Sn3S2Br2 [C2/m] / r2SCAN, of the electrons alone, at long wavelengths / optical birefringence 0.242 / RI 2.931
Sc2AlSi2 [Immm], wavelength: 633, thickness: 10 / PBEsol / spectrally averaged (700–1350 nm) volume-normalised absorption of a small nanosphere in water 4.6 μm² per μm³ / mean interband contribution to Im ε between 800 and 2500 nm 23.6
AsTe2O6F [Pmn21] / G0W0 with spin-orbit coupling / calculated energy band gap 5.15 eV
double perovskite Sr2AlSbO6 / r2SCAN with spin-orbit coupling / valley splitting at the valence band maximum (r2SCAN) 0.000 meV
CdSbS2Br [C2/m] / HSE06+D3 / volume per atom 23.5 Å^3/atom; vs expt.: volume 24.56 Å³/atom (293 K, diffraction)
LiBaBiTe [I4/mmm] / r2SCAN+rVV10 / net magnetization 0.00 μB/atom
AgTaSiO5 [Cc] / r2SCAN / ρ 6.53 g/cm^3 / energy relative to competing phases 9 meV/atom / cohesive energy (E_coh) 6.23 eV/atom
Cs4AuBi3 [P21] / r2SCAN+rVV10 / ν_NQR of the highest-frequency ²⁰⁹Bi line 181.3 MHz
Ho2Yb7O10 [Cmcm] / r2SCAN (remark: 4f moments left out) / net magnetization 0.00 μB/atom
Hg2AuSbF6 [R3] / r2SCAN+rVV10 / width of the transparency window above the lowest plasmon 0.00 eV / width of the photon-energy interval showing hyperbolic behaviour 2.65 eV / CIELAB chroma 16 / CIELAB L* 84 / CIELAB red–green component -3 / CIELAB yellow-blue coordinate b* 16
inverse perovskite Sr3SnO / r2SCAN / ρ 4.84 g/cm^3 / energy relative to competing phases -56 meV/atom / cohesive energy (E_coh) 4.00 eV/atom; vs expt.: density 4.78 g/cm³ (perovskite type)
RbY2CuS4 [Cmcm] / r2SCAN / calculated energy band gap 1.22 eV